Computed values

Pt5Cu6Zn (Immm) by r2SCAN+D3(BJ) (remark: doubtful: the average over energy may be far from the value at the Fermi level itself, and can even change the other way) => D(E) averaged from about 0.4 eV below to about 0.4 eV above EF 0.557 states/eV per atom
ordered Hf0.375Zr0.5Ti0.125N (R-3m), substitutional Cl impurity at the N site (next to 3 Hf and 3 Zr), 1 in 16 by OFR2 => D(E) averaged from about 0.4 eV below to about 0.4 eV above EF 0.356 states/eV per atom
A15 PtV3 by r2SCAN-L => D(E) averaged from about 0.4 eV below to about 0.4 eV above EF 1.234 states/eV per atom
θ-manganese mononitride (I4/mmm) by DFT (r2SCAN) => D(E) averaged from about 0.4 eV below to about 0.4 eV above EF 0.305 states/eV per atom, maximum local spin moment 3.472 μ_B [measured: MnN (theta-MnN, tetragonally distorted NaCl type, I4/mmm): ordered moment 3.3 μB (for Mn, 300 K, neutron powder diffraction)]
N3Ti5V (Cmmm), substitutional C impurity at the N site (site 4 of 4), 1 in 12 by hybrid DFT (HSE06) => D(E) averaged from about 0.4 eV below to about 0.4 eV above EF 0.373 states/eV per atom
manganese(II) oxide (MnO) (P-62m) by r2SCAN+rVV10 => D(E) averaged from about 0.4 eV below to about 0.4 eV above EF 0.374 states/eV per atom, maximum local spin moment 4.293 μ_B [measured: MnO (Fm-3m): ordered moment 4.79 μB (for Mn)]
TlPdF3 (Pm-3m), neutral Pd vacancy, 40-atom cell by DFT (r2SCAN) => D(E) averaged from about 0.4 eV below to about 0.4 eV above EF 0.217 states/eV per atom
CaYAuGe (F-43m), Ga substituting for Ge, 1 in 8 by r2SCAN+SOC => D(E) averaged from about 0.4 eV below to about 0.4 eV above EF 0.287 states/eV per atom
HfZr5Ru4 (P4/mmm), Pt substituting for Ru (site 1 of 2), 25% Pt by hybrid DFT (HSE06) => D(E) averaged from about 0.4 eV below to about 0.4 eV above EF 0.502 states/eV per atom
UScS3 (Cmcm) by PBEsol+SOC => D(E) averaged from about 0.4 eV below to about 0.4 eV above EF 1.087 states/eV per atom, maximum local spin moment 1.895 μ_B, magnitude of the largest atomic orbital magnetic moment 2.830 μ_B
Mg5Pd4Sn (P4/mmm) by r2SCAN+D3(BJ) => D(E) averaged from about 0.4 eV below to about 0.4 eV above EF 0.283 states/eV per atom
Co7Rh (P-6m2), substitutional Ru impurity at the Co site (site 2 of 3), 1 in 21 by hybrid DFT (HSE06) => D(E) averaged from about 0.4 eV below to about 0.4 eV above EF 0.324 states/eV per atom, spin polarization P close to the Fermi level -26.55 %, total magnetization of the cell 42.15 μ_B, maximum local spin moment 2.128 μ_B
lautite (AsCuS) by BLYP => D(E) averaged from about 0.4 eV below to about 0.4 eV above EF 0.068 states/eV per atom
AgNiTi (I4mm) by DFT (PBEsol) => D(E) averaged from about 0.4 eV below to about 0.4 eV above EF 0.508 states/eV per atom
MoNi5 (F-43m), substitutional Fe impurity at the Mo site, 1 in 4 by PBEsol+SOC => D(E) averaged from about 0.4 eV below to about 0.4 eV above EF 1.083 states/eV per atom, total magnetization of the cell 5.54 μ_B, maximum local spin moment 3.168 μ_B, magnitude of the largest atomic orbital magnetic moment 0.050 μ_B
V5As3 (C2/c), Si substituting for As (next to 2 As and 8 V), 1 in 12 by hybrid DFT (HSE06) (remark: doubtful: the average over energy may be far from the value at the Fermi level itself, and can even change the other way) => D(E) averaged from about 0.4 eV below to about 0.4 eV above EF 0.405 states/eV per atom
RhSc6Te2 (P31m), neutral Rh antisite on the Sc site (14-fold site), 27-atom cell by r2SCAN+SOC => D(E) averaged from about 0.4 eV below to about 0.4 eV above EF 0.841 states/eV per atom
Y6Te3Se2 (C2/m), neutral Y vacancy (next to 3 Se and 3 Te), 33-atom cell by hybrid DFT (HSE06) => D(E) averaged from about 0.4 eV below to about 0.4 eV above EF 0.500 states/eV per atom
BiCu2Pd9 (P4/mmm), neutral Bi antisite on the Cu site, 24-atom cell by DFT (PBEsol) => D(E) averaged from about 0.4 eV below to about 0.4 eV above EF 0.798 states/eV per atom
Ti6C5F (C2/m) by r2SCAN+rVV10 => D(E) averaged from about 0.4 eV below to about 0.4 eV above EF 0.307 states/eV per atom
2H-tantalum disulfide, substitutional Hf impurity at the Ta site, 1 in 8 by HSE06+D3(BJ) (remark: doubtful: the cells may differ in a second way, such as a distortion that only some of them made, so their differences needn't come from the stated change) => D(E) averaged from about 0.4 eV below to about 0.4 eV above EF 0.367 states/eV per atom
hexagonal hafnium diboride by rSCAN => D(E) averaged from about 0.4 eV below to about 0.4 eV above EF 0.093 states/eV per atom
AuGaN2Zr4 (P-6m2), neutral Ga vacancy defect, 32-atom cell by DFT (PBEsol) => D(E) averaged from about 0.4 eV below to about 0.4 eV above EF 0.593 states/eV per atom
Al4Ca3Pd4 (I-42m), neutral Al vacancy defect, 33-atom cell by DFT (PBEsol) => D(E) averaged from about 0.4 eV below to about 0.4 eV above EF 0.474 states/eV per atom